Simulation summary

## sillenite-type Bi12O20Ti
rVV10 results
unit-cell edge length a: 10.313 Å
measured: a = 10.176 Å (γ, bcc sillenite)

## Cs5P5Se12 (P-4, no. 81)
rev-vdW-DF2 results
unit-cell edge length a: 13.831 Å
c-axis length: 7.542 Å
measured: a = 13.968, c = 7.546 Å (292 K, diffraction)

## orthorhombic O3SrZr (Pnma, no. 62), r2SCAN-optimized structure
G0W0@r2SCAN results
computed smallest direct gap: 5.92 eV

## Sr2PbO4-type Cd2O4Sn, r2SCAN-optimized structure
LC-ωPBE results
computed smallest direct gap: 7.36 eV

## Ba4Ru3O10 (Cmce)
vdW-DF3-opt2 results
average volume per atom: 14.6 A^3/atom

## half-Heusler BiErPd
rVV10 results
B0: 80 GPa

## wurtzite-stannite CdCu2GeS4
optB88-vdW results
unit-cell edge length a: 7.764 Å
b lattice parameter: 6.601 Å
c-axis length: 6.354 Å
measured: a = 7.705 Å (powder X-ray diffraction, on the paper's own axes)

## fluorite CaF2
MS2 results
unit-cell edge length a: 5.448 Å
measured: a = 5.46 Å (host lattice for dilute Eu2+ doping)